With DFT-PBEsol, we obtain for monoclinic ordered Ta0.75Nb0.25NO (Cm, #8) (biaxially strained by +1% in the (001) plane) an atomic volume of 13.6 Å³/atom.
With SevenNet-l3i5 (machine-learned potential), we obtain for monoclinic ZrO2 (P2_1/c, #14) an atomic volume of 12.2 Å³/atom. Measurements on ZrO2 (P21/c) find a volume of 11.74 Å³/atom (diffraction).
With MACE-MPA-0 (machine-learned potential), we obtain for tetragonal Y3Si6N11 (P4bm, #100) (biaxially strained by +0.5% in the (001) plane) an atomic volume of 12.2 Å³/atom.
Calculations on TaW3Mo2N6 (P3m1) (-0.8% biaxial strain in the (0001) plane) with DFT-r2SCAN yield an atomic volume of 10.2 Å³/atom.
Calculations on tetragonal YNi2Ge2 (I4/mmm, #139) with vdW-DF-cx yield an atomic volume of 15.8 Å³/atom.
Calculations on tetragonal Ba8Sb4OH2 (I4/mmm, #139) with DFT-PBEsol yield an atomic volume of 33.5 Å³/atom.
Calculations on Cu2GaBS4 (I-4) with PET-OMAD-S (machine-learned potential) yield an atomic volume of 15.9 Å³/atom.
Calculations on cubic Co2SiO4 (Fd-3m, #227) (biaxially strained by +1.5% in the (001) plane) with SevenNet-l3i5 (machine-learned potential) yield an atomic volume of 10.0 Å³/atom. Experimentally, unstrained Co2SiO4 (Pnma) has a volume of 10.51 Å³/atom (55 K, diffraction).
Calculations on trigonal Pb2CaI6 (P3m1, #156) (biaxially strained by +0.75% in the (0001) plane) with DFT (LDA) yield an atomic volume of 39.0 Å³/atom.
With DFT-PBEsol, we obtain for trigonal AgYSe2 (P3m1, #156) an atomic volume of 26.6 Å³/atom.
Calculations on trigonal NbW3S7Se (P3m1, #156) with PBE+D3(BJ) yield an atomic volume of 18.0 Å³/atom.
With PBE+D3(BJ), we obtain for Ta2W2SSe7 (P3m1) an atomic volume of 20.3 Å³/atom.
Calculations on Bi2Sb2Se3Te3 (Pm) with PBE+D3(BJ) yield an atomic volume of 30.1 Å³/atom.
With DFT-r2SCAN, we obtain for monoclinic ordered CoPtSi0.5Ge0.5 (Pm, #6) (remark: doubtful) an atomic volume of 13.1 Å³/atom.
With DFT-PBEsol, we obtain for trigonal Ca3P2 (P-3m1, #164) (-1% uniaxial deformation along [11-20]) an atomic volume of 25.4 Å³/atom.
With PET-OMat-S (machine-learned potential), we obtain for tetragonal ScTaGe2Te2 (P4mm, #99) an atomic volume of 21.1 Å³/atom.
Calculations on trigonal ordered Ge0.5Si0.5O2 (P-3m1, #164) with DFT-PBE yield an atomic volume of 19.2 Å³/atom.
Calculations on CSi3 (P3m1) (-1.2% uniaxial strain along [0001]) with PET-OMAD-S (machine-learned potential) yield an atomic volume of 14.4 Å³/atom.
With PET-MAD-S 1.6 (machine-learned potential), we obtain for trigonal GaAlBN3 (P3m1, #156) (under 9 GPa pressure) an atomic volume of 8.9 Å³/atom.
With DFT-PBE, we obtain for HgZnTe2 (R3m) an atomic volume of 32.9 Å³/atom.
With DFT-PBEsol, we obtain for orthorhombic TaVWN3 (Amm2, #38) an atomic volume of 9.7 Å³/atom.
With PET-OMAD-S (machine-learned potential), we obtain for SnSiGe2 (Pmm2) (-1% biaxial strain in the (010) plane) an atomic volume of 24.5 Å³/atom.
With DFT-r2SCAN, we obtain for tetragonal LiAg2Sn (P4/mmm, #123) an atomic volume of 18.2 Å³/atom. In the lab, LiAg2Sn (Fm-3m) shows a volume of 17.90 Å³/atom (293 K, diffraction).
With DFT-PBE, we obtain for trigonal In3AlGa2P3As3 (P31m, #157) (biaxially strained by -1% in the (0001) plane) an atomic volume of 24.6 Å³/atom.